Relaxed structures from a DFT study of Bi on Si's site in HfSiO4 (I41/amd)

They can include metastable forms and reference structures, such as a clean host or a free molecule. Learned potentials proposed many of the starting structures, and made any amorphous part.

A periodic cell (BiHf16O64Si15, charge +1), relaxed in r2SCAN with forces of up to 0.18 eV/Å left:
96
Lattice="6.5812 -6.5812 5.9708 6.5812 6.5812 5.9708 -6.5812 -6.5812 5.9708" pbc="T T T"
O -1.209 -1.629 2.64
O 1.207 -1.536 2.646
Si -0.007 -1.625 3.733
Hf 3.485 1.638 3.803
O 3.282 -2.849 4.135
O 3.351 -0.418 4.152
O 0.013 -2.863 4.787
O -0.027 -0.438 4.848
Hf 0.008 -4.934 5.215
Si 3.298 -1.637 5.219
O 4.477 -4.959 5.562
O -2.089 -4.93 5.65
O -4.562 -4.926 5.681
O 2.071 -4.937 5.651
O 4.559 1.644 5.666
O 2.079 1.644 5.815
O 2.083 -1.637 6.296
O 4.514 -1.606 6.29
Hf 6.574 -1.531 6.645
Si -3.305 -4.942 6.716
Si 3.314 -4.94 6.703
Hf 0.003 -1.665 6.693
Hf 6.58 4.876 6.667
O 6.38 -3.584 6.783
Si 3.355 1.644 6.777
O 6.481 -6.231 6.85
O 0.02 -6.146 7.098
O 0.02 -3.726 7.099
O 6.605 0.455 7.147
O 6.603 2.864 7.145
O -3.339 -6.142 7.814
O 3.349 -6.146 7.793
O -3.391 -3.745 7.825
O 3.361 -3.725 7.785
O 3.373 0.425 7.842
O 3.373 2.867 7.838
Hf -3.289 -8.23 8.207
Hf 3.304 -8.22 8.207
Si 0.069 -4.936 8.174
Bi 6.856 -4.84 8.191
Hf 3.298 -1.65 8.205
Si 6.584 1.662 8.232
O -1.218 -8.157 8.578
O 1.228 -8.162 8.579
O 7.773 -1.792 8.599
O -1.223 -1.715 8.589
O 1.222 -1.697 8.585
O 5.367 -1.65 8.612
O -1.139 -4.929 9.261
O 1.266 -4.931 9.262
O 5.372 1.65 9.308
O 7.794 1.65 9.307
O 5.366 -4.939 9.502
Si 0.005 -8.178 9.641
O 8.012 -5.013 9.74
Hf 3.305 -4.937 9.724
Si 0.003 -1.686 9.651
Si 6.571 -1.666 9.701
Hf 3.307 1.648 9.713
Hf 9.846 1.643 9.709
O 3.271 -9.444 10.122
O 3.296 -7.005 10.119
O 3.292 -2.864 10.111
O 9.919 -2.884 10.125
O 9.846 -0.454 10.095
O 3.27 -0.424 10.128
O 0.004 -9.425 10.648
O 0.008 -6.974 10.749
O -0.005 -0.447 10.673
O 0.011 -2.884 10.759
O 6.577 -2.874 10.794
O 6.603 -0.433 10.756
Hf -0.049 -11.524 11.031
Si 3.283 -8.225 11.192
Hf 0.058 -4.921 11.194
Si 9.879 -1.658 11.189
Si 3.286 -1.649 11.191
Hf 6.561 -4.949 11.348
O 2.073 -4.933 11.612
O 4.494 -4.94 11.684
O 4.491 -8.253 12.281
O 2.059 -8.207 12.263
O 2.069 -1.663 12.27
O 8.667 -1.659 12.268
O 11.099 -1.662 12.258
O 4.503 -1.639 12.267
Si 3.262 -4.938 12.721
Hf 6.588 -1.631 12.663
O 6.563 -6.173 13.139
O 6.567 -3.703 13.135
O 3.239 -6.163 13.784
O 3.249 -3.717 13.787
Hf 3.291 -8.227 14.175
Si 6.586 -4.936 14.179
O 5.343 -4.942 15.215
O 7.814 -4.94 15.231

A periodic cell (BiHf16O64Si15, charge -1), relaxed in r2SCAN with forces of up to 0.35 eV/Å left:
96
Lattice="6.5812 -6.5812 5.9708 6.5812 6.5812 5.9708 -6.5812 -6.5812 5.9708" pbc="T T T"
O 0.019 0.014 0.306
O -1.201 -1.653 2.659
O 1.204 -1.647 2.662
Si 0.001 -1.656 3.759
Hf 3.288 1.673 3.81
O 3.263 -2.844 4.149
O 3.314 -0.418 4.147
O 0.001 -2.871 4.814
O -0.004 -0.401 4.785
Hf 0 -4.961 5.238
Si 3.299 -1.631 5.226
O -4.489 -4.898 5.591
O 4.493 -4.907 5.594
O -2.072 -4.965 5.67
O 2.075 -4.968 5.669
O 4.539 1.629 5.666
O 2.103 1.628 5.78
O 4.509 -1.654 6.308
O 2.074 -1.611 6.281
Si -3.319 -4.928 6.719
Si 3.32 -4.927 6.72
Hf 6.583 -1.78 6.723
Hf 0 -1.664 6.698
Si 3.348 1.634 6.781
Hf 6.586 4.726 6.754
O 6.582 -3.814 6.965
O 0.001 -6.157 7.143
O 0.001 -3.75 7.08
O 6.582 2.699 7.128
O 6.58 0.302 7.169
O -3.424 -6.144 7.804
O 3.429 -6.14 7.809
O -3.294 -3.718 7.795
O 3.292 -3.716 7.793
O 3.397 2.867 7.832
O 3.344 0.414 7.85
Hf -3.285 -8.233 8.214
Hf 3.287 -8.231 8.217
Bi 6.564 -5.48 8.242
Si -0.001 -4.921 8.201
Hf 3.288 -1.67 8.218
Si 6.582 1.509 8.237
O -1.231 -1.837 8.524
O 1.23 -1.831 8.524
O -1.22 -8.192 8.613
O 1.222 -8.191 8.614
O 5.36 -1.714 8.653
O 7.802 -1.714 8.651
O -1.208 -4.909 9.286
O 1.206 -4.908 9.286
O 5.371 1.604 9.318
O 7.792 1.603 9.319
O 7.921 -4.662 9.592
O 5.235 -4.634 9.603
Si -0.001 -1.614 9.567
Si 0.001 -8.187 9.685
Si 6.582 -1.674 9.721
Hf 3.29 1.655 9.726
Hf 9.874 1.653 9.723
Hf 3.288 -4.904 9.789
O -0.008 -0.082 9.92
O 3.321 -9.424 10.117
O 3.272 -6.997 10.118
O 3.231 -2.846 10.14
O 9.926 -2.849 10.142
O 3.236 -0.43 10.138
O 9.927 -0.433 10.136
O 0 -9.39 10.752
O -0.001 -6.976 10.76
O 0 -2.706 10.791
O 6.582 -0.42 10.769
O 6.59 -2.795 10.89
Hf 0.004 -11.513 11.036
Si 3.283 -8.212 11.196
Hf 0.001 -4.974 11.178
Si 3.266 -1.643 11.217
Si 9.899 -1.644 11.217
Hf 6.579 -4.847 11.295
O 2.042 -4.952 11.639
O 4.478 -4.956 11.757
O 2.072 -8.236 12.276
O 4.507 -8.195 12.252
O 2.085 -1.734 12.317
O 11.085 -1.724 12.314
O 4.495 -1.613 12.287
O 8.673 -1.61 12.291
Hf 6.582 -1.642 12.691
Si 3.232 -4.948 12.756
O 6.581 -6.17 13.125
O 6.583 -3.712 13.107
O 3.234 -6.17 13.822
O 3.184 -3.716 13.806
Hf 3.292 -8.252 14.185
Si 6.58 -4.952 14.199
O 5.303 -4.702 15.176
O 7.859 -4.707 15.175

A periodic cell (BiHf16O64Si15, charge -3), relaxed in r2SCAN with forces of up to 0.32 eV/Å left:
96
Lattice="6.5812 -6.5812 5.9708 6.5812 6.5812 5.9708 -6.5812 -6.5812 5.9708" pbc="T T T"
O 0.25 0.039 0.294
O -1.219 -1.762 2.678
O 1.223 -1.697 2.681
Si 0.004 -1.629 3.754
Hf 3.149 1.658 3.768
O 3.277 -2.835 4.138
O 3.31 -0.425 4.148
O 0.038 -2.861 4.821
O -0.04 -0.434 4.843
Si 3.304 -1.638 5.228
Hf 0.114 -4.936 5.268
O -4.421 -4.864 5.545
O 4.537 -4.896 5.457
O 2.196 -4.966 5.684
O -2.016 -4.943 5.681
O 4.537 1.621 5.669
O 2.102 1.616 5.761
O 4.516 -1.678 6.309
O 2.085 -1.601 6.287
Si -3.288 -4.932 6.707
Hf 6.597 -1.827 6.73
Hf 0.006 -1.652 6.699
Si 3.538 -4.992 6.811
Si 3.343 1.622 6.767
Hf 6.633 4.776 6.792
O 6.677 -3.802 6.957
O 0.041 -3.744 7.093
O 6.595 2.72 7.124
O 0.033 -6.155 7.165
O 6.584 0.312 7.175
O -3.365 -6.168 7.765
O -3.319 -3.725 7.791
O 3.225 -3.701 7.812
O 3.353 0.408 7.846
O 3.395 2.862 7.81
O 3.031 -6.211 7.863
Bi 5.933 -5.54 8.081
Hf -3.285 -8.235 8.22
Hf 3.252 -8.228 8.229
Si -0.01 -4.912 8.22
Hf 3.28 -1.698 8.221
Si 6.597 1.528 8.234
O -1.238 -1.864 8.53
O 1.22 -1.785 8.541
O -1.223 -8.19 8.604
O 1.205 -8.239 8.617
O 7.81 -1.694 8.644
O 5.361 -1.702 8.673
O -1.24 -4.903 9.275
O 1.157 -4.844 9.348
O 5.393 1.62 9.319
O 7.808 1.617 9.323
O 7.833 -4.771 9.522
Si -0.021 -1.607 9.579
Si -0.013 -8.183 9.683
O 5.175 -4.413 9.731
Si 6.6 -1.651 9.72
Hf 3.334 1.661 9.718
Hf 9.903 1.656 9.74
Hf 3.241 -4.879 9.816
O 3.305 -9.419 10.115
O 3.317 -6.993 10.14
O 3.154 -2.821 10.148
O 9.918 -0.457 10.121
O 9.929 -2.865 10.158
O 3.252 -0.413 10.158
O 0.007 -9.386 10.741
O -0.004 -6.965 10.743
O -0.007 -2.676 10.82
O 6.606 -0.395 10.77
O 6.68 -2.76 10.885
Hf 0.065 -11.505 11.021
Si 3.295 -8.216 11.204
Hf -0.034 -4.96 11.178
Hf 6.587 -4.851 11.19
Si 3.276 -1.634 11.225
Si 9.913 -1.646 11.222
O 2.031 -4.955 11.658
O 4.474 -5.035 11.789
O 2.077 -8.219 12.269
O 4.507 -8.236 12.268
O 2.121 -1.764 12.342
O 8.688 -1.663 12.29
O 4.528 -1.635 12.261
O 11.108 -1.61 12.324
Hf 6.607 -1.642 12.682
Si 3.229 -4.972 12.769
O 6.601 -6.178 13.126
O 6.613 -3.708 13.058
O 3.219 -6.191 13.835
O 3.196 -3.725 13.802
Hf 3.292 -8.266 14.191
Si 6.596 -4.93 14.154
O 5.327 -4.67 15.117
O 7.876 -4.739 15.152
O 6.487 -6.668 15.916

A periodic cell (BiHf16O64Si15, charge -2, atomic moments summing to 0.8 μB), relaxed in r2SCAN with forces of up to 0.14 eV/Å left:
96
Lattice="6.5812 -6.5812 5.9708 6.5812 6.5812 5.9708 -6.5812 -6.5812 5.9708" pbc="T T T"
O 0.291 0.05 0.355
O -1.202 -1.714 2.664
O 1.236 -1.712 2.684
Si 0.014 -1.633 3.755
Hf 3.172 1.655 3.765
O 3.308 -0.43 4.141
O 3.299 -2.853 4.159
O 0.013 -2.862 4.817
O -0.034 -0.426 4.836
Hf 0.025 -4.939 5.241
Si 3.308 -1.636 5.228
O -4.433 -4.862 5.538
O 4.513 -4.945 5.587
O -2.043 -4.945 5.673
O 2.105 -4.948 5.665
O 2.09 1.635 5.738
O 4.523 1.624 5.658
O 4.515 -1.659 6.314
O 2.083 -1.616 6.284
Si -3.308 -4.934 6.707
Si 3.348 -4.935 6.739
Hf 6.599 -1.798 6.709
Hf 0.002 -1.656 6.696
Si 3.328 1.632 6.755
Hf 6.642 4.758 6.776
O 6.731 -3.774 6.946
O 0.019 -6.149 7.148
O 0.018 -3.744 7.089
O 6.581 2.717 7.123
O 6.579 0.318 7.165
O -3.378 -6.169 7.765
O 3.273 -6.152 7.834
O -3.329 -3.731 7.794
O 3.286 -3.707 7.798
O 3.329 0.418 7.835
O 3.376 2.869 7.805
Bi 6.123 -5.502 8.148
Hf -3.273 -8.241 8.218
Hf 3.288 -8.232 8.214
Si -0.02 -4.915 8.213
Hf 3.287 -1.667 8.217
Si 6.587 1.526 8.229
O -1.236 -1.861 8.532
O 1.221 -1.779 8.537
O -1.211 -8.188 8.595
O 1.229 -8.197 8.613
O 7.81 -1.69 8.635
O 5.36 -1.715 8.672
O -1.243 -4.908 9.277
O 1.176 -4.878 9.313
O 5.376 1.615 9.311
O 7.793 1.618 9.319
O 7.805 -4.821 9.49
Si -0.018 -1.618 9.585
Si 0.001 -8.179 9.674
O 5.187 -4.462 9.747
Si 6.603 -1.66 9.714
Hf 9.886 1.645 9.735
Hf 3.311 1.661 9.708
Hf 3.255 -4.889 9.835
O -0.106 -0.116 10.008
O 3.319 -9.416 10.103
O 3.312 -6.995 10.122
O 3.171 -2.826 10.132
O 3.251 -0.417 10.149
O 9.922 -0.446 10.131
O 9.903 -2.866 10.151
O 0.004 -9.388 10.726
O -0.002 -6.967 10.744
O 0.013 -2.706 10.81
O 6.595 -0.405 10.765
O 6.702 -2.774 10.882
Hf 0.058 -11.511 11.043
Si 3.298 -8.213 11.194
Hf -0.04 -4.965 11.175
Hf 6.565 -4.856 11.247
Si 3.284 -1.642 11.217
Si 9.922 -1.647 11.216
O 2.028 -4.949 11.654
O 4.464 -5.036 11.811
O 2.083 -8.211 12.261
O 4.504 -8.226 12.267
O 2.133 -1.782 12.338
O 4.535 -1.641 12.254
O 8.707 -1.62 12.301
O 11.129 -1.646 12.303
Hf 6.612 -1.63 12.679
Si 3.213 -4.971 12.78
O 6.582 -6.17 13.143
O 6.591 -3.702 13.086
O 3.202 -6.186 13.848
O 3.197 -3.733 13.82
Hf 3.289 -8.264 14.189
Si 6.572 -4.926 14.179
O 7.854 -4.752 15.169
O 5.31 -4.698 15.169

A periodic cell (BiHf16O64Si15, atomic moments summing to 0.9 μB), relaxed in r2SCAN with forces of up to 0.24 eV/Å left:
96
Lattice="6.5812 -6.5812 5.9708 6.5812 6.5812 5.9708 -6.5812 -6.5812 5.9708" pbc="T T T"
O -1.196 -1.608 2.638
O 1.233 -1.593 2.683
Si -0.002 -1.636 3.74
O 1.43 1.151 3.753
Hf 3.421 1.609 3.845
O 3.412 -0.458 4.137
O 3.307 -2.878 4.161
O 0.002 -2.887 4.787
O -0.098 -0.497 4.9
Hf 0.006 -4.938 5.219
Si 3.296 -1.649 5.221
O 4.447 -5.044 5.54
O -2.08 -4.922 5.649
O -4.539 -4.881 5.672
O 2.059 -4.942 5.653
O 4.565 1.645 5.678
O 2.113 1.701 5.805
O 2.066 -1.638 6.281
O 4.487 -1.534 6.306
Hf 6.556 -1.525 6.596
Si -3.293 -4.95 6.724
Si 3.309 -4.948 6.701
O 6.093 -3.516 6.69
Hf -0.009 -1.676 6.707
Hf 6.594 4.991 6.697
Si 3.364 1.662 6.791
O 6.572 -6.141 6.935
O 0.012 -6.152 7.107
O 0.009 -3.732 7.112
O 6.598 0.477 7.132
O 6.604 2.901 7.147
O -3.276 -6.171 7.786
O 3.335 -6.141 7.803
O -3.379 -3.76 7.847
O 3.351 -3.713 7.76
O 3.396 2.883 7.85
O 3.349 0.439 7.853
Hf -3.278 -8.231 8.209
Hf 3.321 -8.206 8.208
Si 0.051 -4.942 8.193
Bi 6.958 -4.57 8.204
Hf 3.296 -1.642 8.204
Si 6.584 1.686 8.219
O -1.197 -8.176 8.559
O 1.248 -8.135 8.562
O -1.225 -1.698 8.61
O 1.22 -1.68 8.591
O 7.765 -1.746 8.566
O 5.355 -1.637 8.627
O -1.159 -4.928 9.28
O 1.264 -4.92 9.266
O 5.375 1.645 9.305
O 7.795 1.645 9.3
O 5.386 -4.954 9.475
Si 0.026 -8.162 9.621
Hf 3.356 -4.934 9.718
Si 0.007 -1.667 9.668
Si 6.575 -1.657 9.689
Hf 9.849 1.629 9.701
Hf 3.3 1.658 9.725
O 3.291 -9.432 10.114
O 3.304 -7.002 10.133
O 3.288 -2.859 10.101
O 9.881 -2.891 10.125
O 9.83 -0.47 10.08
O 3.27 -0.418 10.139
O 0.062 -9.412 10.61
O 0.009 -6.961 10.733
O 6.645 -2.902 10.741
O 0.003 -0.432 10.697
O 0.018 -2.858 10.773
O 6.607 -0.445 10.764
Hf -0.06 -11.515 11.081
Si 3.285 -8.227 11.196
Hf 0.062 -4.886 11.193
Si 3.293 -1.653 11.191
Si 9.88 -1.661 11.187
Hf 6.592 -5.005 11.3
O 2.087 -4.925 11.611
O 4.514 -4.942 11.685
O 4.527 -1.672 12.244
O 4.477 -8.277 12.303
O 2.053 -8.228 12.256
O 2.087 -1.659 12.281
O 8.677 -1.656 12.271
O 11.105 -1.641 12.251
Si 3.278 -4.938 12.715
Hf 6.602 -1.645 12.658
O 6.585 -6.174 13.138
O 6.589 -3.709 13.115
O 3.248 -6.17 13.773
O 3.267 -3.724 13.79
Hf 3.289 -8.235 14.174
Si 6.596 -4.93 14.178
O 5.352 -4.942 15.216
O 7.819 -4.935 15.238

A periodic cell (BiHf16O64Si15, charge -5), relaxed in r2SCAN with forces of up to 0.10 eV/Å left:
96
Lattice="6.5812 -6.5812 5.9708 6.5812 6.5812 5.9708 -6.5812 -6.5812 5.9708" pbc="T T T"
O 0.237 0.072 0.391
O -1.182 -2.257 2.745
O 1.265 -1.695 2.712
Si -0.031 -1.617 3.721
Hf 3.119 1.658 3.777
O 3.316 -0.418 4.145
O 3.33 -2.829 4.151
O 0.087 -2.833 4.865
O -0.037 -0.459 4.897
Hf 0.042 -4.908 5.23
Si 3.315 -1.622 5.226
O 4.484 -4.955 5.538
O -4.43 -4.884 5.553
O 2.117 -4.865 5.595
O -2.046 -4.902 5.663
O 4.594 1.654 5.71
O 2.166 1.619 5.76
O 2.106 -1.601 6.298
O 4.519 -1.626 6.308
Si 3.344 -4.977 6.742
Si -3.305 -4.921 6.71
Hf 6.596 -1.815 6.678
Hf 0.021 -1.64 6.702
Si 3.385 1.659 6.788
O 6.736 -3.694 6.867
Hf 6.606 4.795 6.853
O -0.062 -6.127 7.127
O 0.003 -3.73 7.096
O 6.709 2.714 7.088
O 6.624 0.343 7.155
O 2.673 -6.117 7.724
O 3.244 -3.672 7.746
O -3.355 -6.161 7.755
O -3.335 -3.702 7.77
O 3.378 2.882 7.834
O 3.36 0.43 7.854
Hf -3.283 -8.231 8.201
Hf 3.416 -8.101 8.211
Bi 5.753 -5.77 8.193
Si -0.091 -4.906 8.207
Hf 3.288 -1.643 8.223
Si 6.611 1.548 8.219
O -1.234 -1.821 8.536
O -1.213 -8.156 8.569
O 1.238 -8.145 8.591
O 1.225 -1.791 8.564
O 5.358 -1.712 8.67
O 7.819 -1.689 8.654
O -1.297 -4.893 9.271
O 1.074 -4.795 9.338
O 5.394 1.58 9.301
O 7.791 1.643 9.327
Si 0.014 -8.129 9.636
Hf 3.158 -4.912 9.58
O 7.821 -4.803 9.552
Si -0.018 -1.598 9.606
Si 6.599 -1.663 9.713
Hf 3.312 1.705 9.711
Hf 9.883 1.666 9.722
O 5.035 -4.675 9.996
O -0.091 -0.102 10.038
O 3.273 -9.404 10.144
O 3.301 -6.974 10.116
O 9.926 -2.859 10.129
O 3.181 -2.821 10.084
O 9.922 -0.442 10.128
O 3.263 -0.41 10.153
O -0.026 -9.344 10.667
O 0.012 -6.917 10.711
O -0.009 -2.687 10.827
O 6.615 -0.405 10.761
O 6.641 -2.787 10.869
Hf 0.058 -11.471 11.117
Si 3.285 -8.185 11.195
Hf 0.006 -4.926 11.194
Si 3.279 -1.658 11.2
Si 9.914 -1.655 11.202
Hf 6.617 -4.88 11.263
O 2.217 -4.95 11.572
O 4.53 -1.672 12.241
O 2.082 -8.167 12.267
O 4.498 -8.189 12.268
O 4.792 -5.025 12.28
O 2.12 -1.753 12.32
O 8.693 -1.66 12.25
O 11.121 -1.649 12.286
Hf 6.643 -1.632 12.682
Si 3.322 -4.956 12.781
O 6.758 -3.668 13.124
O 6.792 -6.192 13.206
O 3.143 -3.713 13.826
O 3.13 -6.173 13.856
Hf 3.283 -8.239 14.186
Si 6.613 -4.912 14.185
O 5.321 -4.696 15.141
O 7.86 -4.74 15.232

A periodic cell (BiHf16O64Si15, charge -4, atomic moments summing to 0.8 μB), relaxed in r2SCAN with forces of up to 0.27 eV/Å left:
96
Lattice="6.5812 -6.5812 5.9708 6.5812 6.5812 5.9708 -6.5812 -6.5812 5.9708" pbc="T T T"
O 0.291 0.048 0.298
O -1.189 -2.12 2.744
O 1.26 -1.715 2.709
Si 0.003 -1.67 3.752
Hf 3.132 1.646 3.766
O 3.299 -2.833 4.144
O 3.327 -0.425 4.148
O 0.105 -2.871 4.87
O -0.07 -0.469 4.853
Si 3.311 -1.633 5.231
Hf 0.084 -4.937 5.26
O -4.423 -4.859 5.543
O 4.499 -4.912 5.488
O 2.156 -4.918 5.641
O -2.027 -4.921 5.68
O 4.533 1.636 5.672
O 2.102 1.621 5.757
O 4.518 -1.66 6.311
O 2.095 -1.59 6.297
Si -3.3 -4.93 6.707
Hf 6.595 -1.843 6.713
Hf 0.012 -1.659 6.702
Si 3.432 -4.982 6.79
Si 3.34 1.643 6.771
Hf 6.641 4.783 6.843
O 6.669 -3.76 6.921
O 0.038 -3.744 7.107
O 6.623 2.71 7.104
O 0.001 -6.147 7.154
O 6.581 0.316 7.168
O -3.349 -6.172 7.757
O 2.816 -6.136 7.817
O -3.338 -3.727 7.794
O 3.25 -3.681 7.799
O 3.348 0.42 7.844
O 3.38 2.874 7.816
Bi 5.789 -5.744 8.087
Hf -3.269 -8.236 8.217
Hf 3.356 -8.151 8.227
Si -0.02 -4.916 8.226
Hf 3.289 -1.673 8.226
Si 6.592 1.529 8.226
O -1.237 -1.873 8.534
O -1.208 -8.181 8.591
O 1.232 -8.207 8.602
O 1.222 -1.754 8.559
O 7.815 -1.696 8.644
O 5.357 -1.692 8.685
O -1.253 -4.909 9.276
O 5.392 1.592 9.322
O 7.804 1.618 9.31
O 1.14 -4.803 9.36
O 7.817 -4.89 9.513
Si -0.03 -1.592 9.596
Si 0.013 -8.16 9.661
O 5.187 -4.462 9.718
Si 6.605 -1.661 9.718
Hf 3.32 1.689 9.708
Hf 9.894 1.66 9.731
Hf 3.245 -4.884 9.79
O 3.27 -9.416 10.128
O 3.336 -6.988 10.142
O 9.92 -2.871 10.15
O 3.176 -2.82 10.142
O 9.919 -0.457 10.121
O 3.252 -0.407 10.162
O 0.009 -9.367 10.71
O 0.007 -6.945 10.724
O -0.005 -2.664 10.831
O 6.623 -0.409 10.774
O 6.692 -2.781 10.873
Hf 0.055 -11.482 11.068
Si 3.293 -8.214 11.204
Hf -0.031 -4.947 11.184
Hf 6.586 -4.875 11.177
Si 9.921 -1.652 11.216
Si 3.287 -1.634 11.224
O 2.044 -4.966 11.648
O 4.488 -5.028 11.799
O 2.082 -8.194 12.274
O 4.505 -8.249 12.272
O 2.136 -1.769 12.346
O 8.704 -1.664 12.28
O 4.545 -1.641 12.252
O 11.129 -1.613 12.308
Hf 6.641 -1.649 12.687
Si 3.235 -4.971 12.765
O 6.592 -6.18 13.136
O 6.618 -3.713 13.063
O 3.226 -6.189 13.835
O 3.197 -3.726 13.799
Hf 3.288 -8.265 14.188
Si 6.584 -4.93 14.168
O 5.314 -4.651 15.13
O 7.861 -4.758 15.17
O 6.423 -6.656 15.933

A periodic cell (BiHf16O64Si15, charge +1), relaxed in r2SCAN with forces of up to 0.25 eV/Å left:
96
Lattice="6.5812 -6.5812 5.9708 6.5812 6.5812 5.9708 -6.5812 -6.5812 5.9708" pbc="T T T"
O -1.205 -1.581 2.643
O 1.205 -1.576 2.644
Si -0.001 -1.628 3.737
Hf 3.392 1.642 3.792
O 3.291 -2.853 4.147
O 3.321 -0.421 4.154
O 0.001 -2.862 4.794
O -0.003 -0.427 4.839
Hf -0.002 -4.936 5.223
Si 3.298 -1.639 5.226
O -4.516 -4.94 5.619
O 4.511 -4.938 5.613
O -2.077 -4.936 5.657
O 2.076 -4.938 5.655
O 4.539 1.646 5.663
O 2.094 1.645 5.766
O 2.084 -1.647 6.305
O 4.518 -1.618 6.298
Si -3.309 -4.938 6.715
Si 3.309 -4.938 6.713
Hf -0.001 -1.668 6.698
Hf 6.582 -1.537 6.655
Hf 6.583 4.843 6.661
O 6.573 -6.262 6.802
O 6.58 -3.591 6.777
Si 3.339 1.644 6.774
O 0 -6.148 7.104
O 0 -3.728 7.105
O 6.581 0.448 7.152
O 6.582 2.851 7.153
O -3.353 -6.144 7.808
O 3.354 -6.143 7.807
O -3.365 -3.734 7.81
O 3.361 -3.734 7.808
O 3.358 0.421 7.836
O 3.357 2.867 7.836
Hf -3.295 -8.224 8.21
Hf 3.294 -8.224 8.215
Si 0.001 -4.938 8.179
Bi 6.592 -4.908 8.211
Hf 3.294 -1.65 8.211
Si 6.582 1.65 8.241
O -1.223 -8.16 8.583
O 1.223 -8.16 8.583
O -1.224 -1.713 8.587
O 1.223 -1.712 8.585
O 5.377 -1.714 8.611
O 7.785 -1.716 8.612
O -1.2 -4.935 9.269
O 1.201 -4.936 9.268
O 5.371 1.645 9.314
O 7.791 1.645 9.316
Si 0 -8.179 9.644
O 7.92 -4.958 9.634
O 5.248 -4.948 9.626
Si 0 -1.692 9.648
Si 6.581 -1.665 9.707
Hf 3.312 1.645 9.723
Hf 9.851 1.645 9.718
Hf 3.191 -4.939 9.765
O 3.289 -9.437 10.119
O 3.266 -7.001 10.125
O 3.265 -2.873 10.123
O 9.898 -2.872 10.122
O 3.291 -0.439 10.117
O 9.872 -0.441 10.116
O -0.001 -9.425 10.651
O 0 -0.45 10.661
O -0.001 -6.979 10.755
O -0.001 -2.891 10.759
O 6.583 -2.874 10.799
O 6.582 -0.434 10.766
Hf -0.001 -11.52 11.02
Si 3.283 -8.221 11.196
Hf 0.005 -4.933 11.198
Si 3.284 -1.653 11.195
Si 9.879 -1.654 11.196
Hf 6.581 -4.942 11.369
O 2.045 -4.936 11.634
O 4.488 -4.938 11.736
O 2.062 -8.199 12.265
O 4.498 -8.23 12.274
O 2.065 -1.67 12.268
O 11.097 -1.672 12.269
O 4.499 -1.649 12.272
O 8.665 -1.649 12.274
Si 3.243 -4.938 12.745
Hf 6.581 -1.629 12.67
O 6.582 -6.173 13.141
O 6.582 -3.703 13.14
O 3.224 -6.162 13.806
O 3.225 -3.713 13.806
Hf 3.286 -8.23 14.176
Si 6.582 -4.937 14.183
O 5.344 -4.939 15.222
O 7.818 -4.938 15.223

A periodic cell (BiHf16O64Si15, atomic moments summing to 0.9 μB), relaxed in r2SCAN with forces of up to 0.21 eV/Å left:
96
Lattice="6.5812 -6.5812 5.9708 6.5812 6.5812 5.9708 -6.5812 -6.5812 5.9708" pbc="T T T"
O -1.196 -1.624 2.642
O 1.198 -1.622 2.644
Si 0.001 -1.649 3.752
Hf 3.325 1.665 3.797
O 3.268 -2.845 4.143
O 3.311 -0.417 4.144
O 0.001 -2.862 4.808
O -0.003 -0.386 4.772
Hf 0 -4.952 5.234
Si 3.296 -1.633 5.223
O -4.495 -4.899 5.591
O 4.499 -4.904 5.594
O -2.073 -4.958 5.665
O 2.076 -4.961 5.664
O 4.537 1.634 5.661
O 2.097 1.643 5.764
O 4.509 -1.653 6.303
O 2.071 -1.613 6.282
O 6.597 -6.478 6.439
Si -3.317 -4.924 6.714
Si 3.317 -4.923 6.715
Hf 0 -1.658 6.706
Hf 6.583 -1.736 6.707
Hf 6.585 4.693 6.732
Si 3.341 1.64 6.772
O 6.583 -3.784 6.95
O 0 -6.15 7.127
O 0 -3.738 7.09
O 6.58 0.329 7.156
O 6.582 2.723 7.156
O -3.424 -6.14 7.8
O 3.431 -6.137 7.805
O -3.294 -3.719 7.799
O 3.292 -3.719 7.798
O 3.343 0.42 7.839
O 3.384 2.869 7.828
Hf -3.284 -8.228 8.211
Hf 3.286 -8.228 8.213
Bi 6.562 -5.398 8.231
Si -0.002 -4.925 8.194
Hf 3.292 -1.661 8.212
Si 6.582 1.518 8.246
O -1.226 -1.798 8.546
O 1.226 -1.797 8.545
O -1.22 -8.186 8.603
O 1.222 -8.184 8.603
O 5.364 -1.707 8.639
O 7.799 -1.706 8.638
O -1.207 -4.929 9.279
O 1.204 -4.929 9.279
O 5.37 1.601 9.319
O 7.793 1.601 9.321
O 5.242 -4.678 9.594
O 7.911 -4.707 9.582
Si 0 -1.673 9.604
Si 0.001 -8.185 9.672
Si 6.582 -1.67 9.712
Hf 3.297 1.649 9.722
Hf 9.867 1.648 9.719
Hf 3.248 -4.913 9.777
O 3.317 -9.424 10.111
O 3.274 -6.996 10.116
O 3.245 -2.856 10.134
O 9.913 -2.857 10.134
O 3.251 -0.432 10.126
O 9.914 -0.434 10.126
O -0.001 -0.236 10.245
O 0 -9.398 10.729
O -0.001 -6.988 10.763
O 0 -2.814 10.784
O 6.582 -0.424 10.769
O 6.589 -2.807 10.868
Hf 0.004 -11.483 11.028
Si 3.287 -8.214 11.194
Hf 0 -4.987 11.187
Si 3.265 -1.644 11.205
Si 9.9 -1.644 11.206
Hf 6.581 -4.86 11.308
O 2.043 -4.947 11.635
O 4.484 -4.942 11.741
O 2.072 -8.234 12.271
O 4.511 -8.196 12.254
O 2.058 -1.715 12.285
O 11.109 -1.71 12.283
O 4.484 -1.616 12.285
O 8.683 -1.613 12.288
Si 3.239 -4.942 12.746
Hf 6.582 -1.622 12.673
O 6.582 -6.163 13.138
O 6.583 -3.69 13.105
O 3.236 -6.164 13.811
O 3.198 -3.712 13.801
Hf 3.289 -8.243 14.18
Si 6.581 -4.916 14.172
O 5.327 -4.796 15.188
O 7.837 -4.795 15.187
